Simulation summary

PET-MAD-S 1.6 (machine-learned potential) predicts that ordered LaPd3Sn0.5Ge0.5 (C2/m) has an average volume per atom of 20.9 Å^3/atom.
PBEsol gives Mg6SiCTe2 (Fm-3m) an average volume per atom of 21.0 Å^3/atom.
r²SCAN predicts that ordered Hf0.5Ti1.5Pd2InSb (C2) has an average volume per atom of 20.0 Å^3/atom.
As measured, ZrSiO4 (I41/amd) has a volume of 10.99 Å³/atom (diffraction). r²SCAN predicts that zirconium(IV) silicate (Pmn21) has an average volume per atom of 10.9 Å^3/atom.